Calculated properties

Q: What does HSE06 hybrid DFT give for ScVNb2O8 (space group C222)?
A: The largest spin moment on one atom is 1.808 μB.

Q: What does RPBE give for Au1 Co1 Ge2 La1 (space group I-4m2)?
A: The net moment is 0.29 μB per atom.

Task: estimate the MACE-MPA-0 (machine-learned potential) result for As1 Ca1 Co2 P1 (space group I4mm) (remark: doubtful: it relaxed to a cell whose proportions differ from the given one's by over 8%).
Answer: energy of formation -0.74 eV per atom

Q: What does PBE+D3 give for demicheleite-(Br) (bismuth thiobromide) (+3% equibiaxial strain in (100), other strain components zero) (remark: doubtful)?
A: The hole mass (harmonic mean over directions) is 1.247 m_e.

Task: estimate the GGA-PBEsol result for Hg2 Te3 Zn1 (space group C2) (remark: doubtful: the gap is so narrow that the bands may be inverted).
Answer: mean electron mass 0.23 electron masses

Q: What does GGA-PBEsol give for a nanosheet of GST-124 (GeSb₂Te₄) (remark: doubtful)?
A: The ionization potential is 4.56 eV.

Task: estimate the GGA-PBEsol result for Cr1 Mo5 N8 W2 (space group Pm) (under uniaxial strain of -3% in the [010] direction).
Answer: volume 9.5 Å³ per atom

Task: estimate the GGA-PBE result for monoclinic zirconium oxide (-0.75% biaxial strain parallel to (001)).
Answer: longest distance from Zr to its first shell of neighbours 2.287 Å and strain normal to the (001) plane 0.716 %

Task: estimate the LDA+U result for Ca2 O6 Ti1 Zr1 (space group P4/mmm).
Answer: mean electron mass 0.58 electron masses

Task: estimate the GGA-PBEsol result for Co1 Ni2 Ru1 (space group P-6m2).
Answer: net moment 0.65 μB per atom

Task: estimate the GGA-PBEsol result for C14 ScFe₂ (space group P6₃/mmc) (-1% biaxial strain parallel to (0001)).
Answer: density of states within about 0.4 eV of the Fermi level 0.949 states/eV per atom, spin polarisation near the Fermi level 3.42 %, largest spin moment on one atom 1.468 μB, energy relative to the unstrained cell 2.747 meV/atom and mean in-plane stress, positive in tension -3.060 GPa

Task: estimate the GGA-PBE result for Pb2SO5 (space group C2/m) (-3% uniaxial strain along [010]) (remark: doubtful).
Answer: hole mass (harmonic mean over directions) 2.160 m_e

Task: estimate the GGA-PBE result for Br10 K3 O1 Re2 (space group I4/mmm).
Answer: net moment 0.17 μB per atom

Task: estimate the WC result for rock-salt lead monoselenide.
Answer: Poisson's ratio (Hill average) 0.266, longitudinal speed of sound in a polycrystal 3.373 km/s, transverse speed of sound in a polycrystal 1.905 km/s and elastic Debye temperature 206.8 K
Measurements on PbSe (Fm-3m) find a Poisson's ratio of 0.29 (300 K, from measured sound speeds, ultrasonic pulse-echo), a longitudinal speed of sound of 3200 m/s (300 K, ultrasonic pulse-echo), a transverse speed of sound of 1760 m/s (NaCl type) and a Debye temperature of 144 K.

Q: What does PBE+U give for Cs1 F7 Fe1 Zr1 (space group Cmcm)?
A: The lattice constant a is 6.636 Å, the lattice constant b is 11.54 Å and the lattice constant c is 8.432 Å.

Q: What does GGA-PBEsol give for Hf2 O8 Ti1 Zr1 (space group Pm) (+1.6% axial strain along [010] at fixed cross-section)?
A: The mean distance to the nearest neighbour is 2.021 Å, the shortest distance from Ti to its first shell of neighbours is 1.936 Å and the longest distance from Ti to its first shell of neighbours is 2.325 Å.

Q: What does GGA-PBE give for O6 Si2 Sn1 (space group C2) (-2.4% biaxial strain parallel to (001))?
A: The energy relative to the unstrained cell is 3.743 meV/atom and the mean in-plane stress, positive in tension is -1.544 GPa.

Q: What does DFT-LDA give for Ge1 O6 Si2 (space group C2)?
A: The mean electron mass is 0.52 electron masses.

Q: What does GGA-PBEsol give for PbGeZrTiO6 (space group Pmm2) (on the lattice of SnPbZrTiO6) (remark: doubtful)?
A: The mean electron mass is 0.43 electron masses.

Q: What does GGA-PBEsol give for ordered Sc₀.₅In₀.₅N (space group R-3m) (under uniaxial strain of -1.5% in the [0001] direction)?
A: The mean electron mass is 0.68 electron masses.

Q: What does CHGNet 0.3.0 (machine-learned potential) give for Bi2 Cs1 F8 Rb1 (space group P2/m)?
A: The volume is 19.6 Å³ per atom.

Q: What does PBE+D3(BJ) give for Mo2 Re1 S8 W1 (space group P3m1) (+0.5% biaxial strain parallel to (0001))?
A: The lattice constant a is 3.164 Å, the lattice constant c is 23.95 Å, the density is 6.542 g/cm³, the mean distance to the nearest neighbour is 2.402 Å, the shortest distance from W to its first shell of neighbours is 2.410 Å and the longest distance from W to its first shell of neighbours is 2.411 Å.

Task: estimate the GGA-PBEsol result for Al1 O4 Sc1 Zn1 (space group R3m) (-3% equibiaxial strain in (0001), other strain components zero) (remark: without LO-TO splitting).
Answer: top optical phonon 733 cm⁻¹

Task: estimate the MACE-MPA-0 (machine-learned potential) result for As4 Ga4 Sc1 Ta2 Y1 (space group C222) (under uniaxial strain of +2% in the [100] direction).
Answer: energy relative to the unstrained cell 2.796 meV/atom and uniaxial stress, positive in tension 2.407 GPa

Task: estimate the GGA-PBEsol result for Bi1 Ge2 Sc3 Te8 (space group Pm).
Answer: energy of formation -0.45 eV per atom

Q: What does HSE06@PBE give for alpha-GeTe (space group R3m)?
A: The calculated band gap is 0.85 eV.
When GeTe (R3m) is measured, the band gap is 0.6 eV (distorted rock salt).

Q: What does r2SCAN meta-GGA give for Al2 Ga3 In1 P6 (space group Pm) (+1.5% axial strain along [010] at fixed cross-section)?
A: The calculated smallest direct gap is 1.850 eV.

Q: What does r2SCAN meta-GGA give for ordered Cd₀.₈Zn₀.₂O (space group I4/mmm) (remark: doubtful: it includes the strain energy of another functional's geometry)?
A: The energy of formation is -1.27 eV per atom.

Q: What does r2SCAN meta-GGA give for N3 Nb2 (space group P-3m1)?
A: The calculated band gap is 0.00 eV.

Q: What does PBE0 give for Mg1 S3 Zn2 (space group P3m1) (+3% biaxial strain parallel to (0001))?
A: The calculated smallest direct gap is 4.115 eV.

Task: estimate the MACE-MPA-0 (machine-learned potential) result for Ir6GeSi2 (space group P-62m).
Answer: volume 14.4 Å³ per atom

Q: What does GGA-PBEsol give for Cd3Zn2S3Se2 (space group Cm)?
A: The volume is 23.6 Å³ per atom.